DFT results

AlVGe (P4/nmm) | SevenNet-l3i5 (machine-learned potential) | volume 15.5 Å³/atom
Mg3Cu3S4Te2 (P3m1), at 1 GPa | PET-OMat-S (machine-learned potential) | volume 22.4 Å³/atom
Ta3V3CN2 (P3m1) | hybrid DFT (HSE06) | volume 11.9 Å³/atom
LuZrGe4 (Pm) | PET-OMAD-S (machine-learned potential) | volume 18.5 Å³/atom
WTiSiGe3 (Cm) | DFT (PBEsol) | volume 14.8 Å³/atom
TaIr5 (C2/m) | r²SCAN+rVV10 | volume 14.6 Å³/atom
ferroelectric orthorhombic HfO2, at 10 GPa | DFT-LDA | volume 10.2 Å³/atom [experimental value: HfO2 (P21/c) at ambient pressure: volume 11.53 Å³/atom (diffraction)]
TiSi3C4 (P3m1), at 2.5 GPa | GFN1-xTB (tight binding) | volume 11.2 Å³/atom
Ba5In (P4/mmm) | hybrid DFT (HSE06) | volume 58.3 Å³/atom
YSc2InN4 (Pmmm) | DFT (PBEsol) | volume 12.4 Å³/atom
TaGe2 (I4/mmm) | DFT (PBEsol) | volume 15.9 Å³/atom [experimental value: TaGe2 (P6222): volume 15.79 Å³/atom (diffraction)]
Ta2NbPd (P4/mmm) | hybrid DFT (HSE06) | volume 17.0 Å³/atom
CuInBi (P63mc) | DFT (r2SCAN) | volume 23.8 Å³/atom
Y3HfO (Pm-3m) | DFT (PBEsol) | volume 21.6 Å³/atom
Ir2NiAg2 (R-3m) | DFT (r2SCAN) | volume 14.6 Å³/atom
B2AsP (P3m1), superlattice with 3/3 periodicity | GFN1-xTB (tight binding) | volume 12.5 Å³/atom